DFT results

Formula; Symmetry; System; Functional; Atomic volume [Å³/atom]; experiment
CdZn4S4Se; R3m; -; rev-vdW-DF2+U; 21.1; -
Ga4N3As; Cm; -; hybrid DFT (HSE06); 13.9; -
SrAl2P2; P63/mmc, no. 194; -; DFT-PBEsol; 22.4; -
LaBiO2Se; P21/m, no. 11; +3% uniaxial strain parallel to [001]; MACE-MPA-0 (machine-learned potential); 21.7; -
beta-trisilicon tetranitride; P63/m, no. 176; at a pressure of 6 GPa; DFT-PBEsol; 10.2; Si3N4 (P63/m) at ambient pressure: volume = 10.39 Å³/atom (150 K, diffraction)
Zn4SnGeO8; F-43m, no. 216; -; DFT (r2SCAN); 10.9; -
Sn3PtS7Te; R3m, no. 160; -; MACE-MPA-0 (machine-learned potential); 24.8; -
HfTiN; Cmmm, no. 65; -; optB88-vdW; 13.9; -
ZrVBr6; P-31m, no. 162; at a pressure of 1.5 GPa; HSE06+D3(BJ); 26.8; -
Fe2Si; P-3m1; +1% biaxial strain in the (0001) plane; SevenNet-l3i5 (machine-learned potential); 10.9; -
ZrNiCuAl; F-43m, no. 216; -; WC; 14.3; -
Sr3CuAg2As3; R32, no. 155; (10-10)-plane biaxial strain: -2%; r2SCAN+rVV10; 23.3; -
Mg2CdHgSe4; I-4, no. 82; -; HISS+SOC; 27.3; -
Sn3S4Se2; C2/m, no. 12; -3% uniaxial strain parallel to [010]; DFT (LDA); 22.4; -
MgZrCo; Cmcm; at 6 GPa; DFT-PBEsol; 16.8; -
calcium sulphide (CaS); P63/mmc, no. 194; -0.5% uniaxial strain parallel to [11-20]; MACE-MPA-0 (machine-learned potential); 23.7; unstrained CaS (Fm-3m): volume = 23.03 Å³/atom (diffraction)